Calculated properties

trirutile-type Ta2NiO6 was studied in MACE-MPA-0 (machine-learned potential), where its volume equals 11.7 A^3/atom. As measured, Ta2NiO6 (P42/mnm) has a volume of 11.33 Å³/atom (diffraction).
Bi3SbSeTe5 (space group R3m) was studied in PET-OMat-S+D3(BJ) (machine-learned potential), where its volume equals 32.5 A^3/atom.